DFT results

S3SeSn4 (Amm2, No. 38) by rev-vdW-DF2 => computed smallest direct gap 0.519 eV [lab value: SnS0.75Se0.25 (alloy, orthorhombic, Pnma): smallest direct gap = 1.2 eV (film, UV-Vis transmission)]
B2F2O3Sr (P31m, No. 157) by HSE06 => computed smallest direct gap 9.552 eV
C10F8 (P2_1/c, No. 14), uniaxially strained by +2.4% along [010], zero transverse strain by HSE06+D3(BJ) => computed smallest direct gap 4.093 eV, energy relative to the unstrained cell 0.247 meV/atom, uniaxial stress, positive in tension 0.286 GPa
Nb2O5 (Pmma), -1% biaxial strain in the (001) plane by HSE06 => computed smallest direct gap 3.439 eV [lab value: unstrained Nb2O5 (orthorhombic T-phase, Pbam): band gap = 3.42 eV (powder, UV-vis spectroscopy)]
tetragonal copper cadmium germanium selenide by r2SCAN0 => computed smallest direct gap 1.671 eV [lab value: band gap = 1.2 eV (tetragonal stannite, single crystal, 300 K, optical absorption)]
ZnTiF6 (P-31c) by HSE06 => computed smallest direct gap 6.528 eV
F2O3Sr2Ti (P4/nmm, No. 129) by PBEsol0 => computed smallest direct gap 5.396 eV
GeO8Ti2Zr (Cm, No. 8) by HSEsol => computed smallest direct gap 4.446 eV
AsGa5P2Sb2 (Imm2, No. 44) by BLYP (remark: doubtful: the gap is so narrow that the bands may be crossed or inverted) => computed smallest direct gap 0.115 eV
AuInGeSe2S2 (C2), -0.8% uniaxial strain along [100] by PBEsol0 => computed smallest direct gap 2.292 eV
BiGaO6Se (P312, No. 149) by DD-r2SCANH => computed smallest direct gap 3.659 eV
C10HgMn2O10 (P-1) by r²SCAN => computed smallest direct gap 3.132 eV
h-boron nitride (P6_3/mmc, No. 194), -2.4% strain applied along the [1-100] axis by LDA (VWN) => computed smallest direct gap 3.441 eV [lab value: BN (hexagonal (layered), P63/mmc): smallest direct gap = 6.42 eV (film, 300 K, photocurrent excitation spectroscopy)]
Hf3O8Ti (Pmmm, No. 47), at p = 3 GPa by HSE06 => computed smallest direct gap 3.202 eV
Pb5S6Sn (P2/m, No. 10) by M05-2X => computed smallest direct gap 2.280 eV
C8H9NS (P-1, No. 2) by GW (G₀W₀@r2SCAN) => computed smallest direct gap 4.530 eV
Mg3S6Se2Zn5 (P3m1, No. 156), keeping the Cd3Zn5S6Se2 lattice by M08-HX => computed smallest direct gap 5.035 eV
CdPb2S3 (Immm, No. 71) by HSE06 => computed smallest direct gap 1.825 eV
La2TaNbO8 (P-1) by B3PW91 => computed smallest direct gap 5.535 eV
InLaOSe2 (Aem2, No. 39) by TM => computed smallest direct gap 0.996 eV
FTeY (P4/nmm, No. 129) by HSE06 => computed smallest direct gap 1.047 eV
H2Zn2O3 (P-3m1) by HSE06 => computed smallest direct gap 3.346 eV
BN4PSi (R3, No. 146) by HSE06 => computed smallest direct gap 6.133 eV
GeO4W (Pnna, No. 52), +2% equibiaxial strain in (001) by r²SCAN => computed smallest direct gap 1.612 eV